* Zr3Ta2C5 (R-3m), (100) surface, 8.4 Å film: r2SCAN meta-GGA work function φ 4.7 eV
* InSe (R3m), sheet, 1 layer: PBE+D3(BJ) calculated direct band gap 1.752 eV [expt.: bulk InSe (rhombohedral, R3m): smallest direct gap = 1.35 eV]
* tetragonal yttrium oxide chloride, neutral hydrogen in an interstitial position, 24-atom cell, from the pure elements: DFT (PBE) formation enthalpy 3.8 eV
* ZrTaNb2N4 (P-6m2, no. 187), neutral zirconium-on-niobium antisite defect, 32-atom cell: DFT (PBEsol) DOS within ~0.4 eV of EF 0.267 states/eV per atom
* Ga3PAs2 (Imm2), (010) surface, 6.0 Å film: r2SCAN meta-GGA IP 5.5 eV
* Al5PAs4 (R3m, no. 160): HSE03 calculated direct band gap 2.524 eV
* LiCuS (P42/mmc), (101) surface, 12.7 Å film: r2SCAN meta-GGA E_vac − E_CBM 2.3 eV
* VBC (P-6m2), (11-20) surface, 4.1 Å film: DFT (PBE) work function φ 5.2 eV
* Si2GeN4 (P21/m, no. 11): DFT (PBEsol) lattice parameter a 7.744 Å, unit-cell edge length b 2.966 Å, unit-cell parameter c 7.775 Å, ρ 3.954 g/cc, avg. NN distance rNN 1.749 Å, lattice parameter β (conventional cell) 119.6 deg
* cadmium dichloride (R-3m, no. 166), two-dimensional (2D) nanosheet, 2 layers: HSE06@PBE calculated bandgap energy 5.0 eV [expt.: bulk CdCl2 (R-3m): band gap = 6.4 eV (single crystal, near-normal-incidence reflectance)]
* M'-YTaO4 (P2/c), (010) surface, 5.4 Å film: DFT (PBEsol) avg. NN distance rNN 1.941 Å, extent of the slab's atomic coordinates along the surface normal 4.515 Å, shortest interatomic distance 1.837 Å
* MgCdZn2O4 (P3m1), (11-20) surface, 5.0 Å film: PBEsol+D3(BJ) calculated bandgap energy 1.6 eV
* GaScAl2B2N6 (Cm, no. 8): vdW-DF-cx (remark: doubtful: it includes the strain energy of another functional's geometry) enthalpy of mixing ΔH_mix from the Cm end members GaAl3B2N6 and GaSc3B2N6 -26.05 meV/atom
* AgInSe2 (P3m1), (11-20) surface, 8.6 Å film: DFT (PBEsol) surface energy γ 0.2 J m-2
* InAlSb2 (R3m), neutral Al vacancy, 28-atom cell: r2SCAN meta-GGA (remark: doubtful: the moment doesn't fit the electron count, so bands are partly filled on this k-mesh) total spin moment ms of the cell 1.495 μB, highest spin moment of any atom 0.111 μB
* Rh2LiAuPb8 (P422, no. 89): PBE+rVV10L DOS within ~0.4 eV of EF 0.501 states/eV per atom
* Mn5Si3-type Y5Si3, indium-on-silicon substitution, 1 in 12: rev-vdW-DF2 DOS within ~0.4 eV of EF 0.691 states/eV per atom
* Mg2CdZnO4 (C2/m, no. 12), nitrogen-on-oxygen substitution (next to 1 Cd, 3 Mg and 2 Zn), 6.25% N: DFT (PBEsol) lattice parameter a 10.28 Å, unit-cell edge length b 3.080 Å, unit-cell parameter c 5.357 Å, mean dopant–neighbour distance over the 6 closest atoms 2.179 Å, relative change in volume per atom 0.417 %
* β′-molybdic anhydride: HSE06 hybrid DFT calculated largest spacing between adjacent energy levels near the Fermi level 2.828 eV, calculated energy separation between the highest filled and lowest empty states 2.828 eV [expt.: MoO3 (Pnma): band gap = 2.8 eV (powder, diffuse reflectance)]
* Ru3RhCo2Al6 (P2/m, no. 10): MACE-MPA-0 (machine-learned potential) atomic volume 13 Å³ per atom
* SrAu2As2 (P4/nmm): DFT (PBEsol) atomic volume 22 Å³ per atom
* MgCdZn2S4(010) slab (Cm, no. 8), 9.8 Å film: HSE06 hybrid DFT E_vac − E_CBM 3.3 eV
* In2PAs(110) slab (I-42d, no. 122), 4.3 Å film: r2SCAN meta-GGA surface energy γ 0.5 J m-2
* FeB-type HfSi (Pnma), (100) surface, 6.9 Å film: rVV10 work function φ 3.3 eV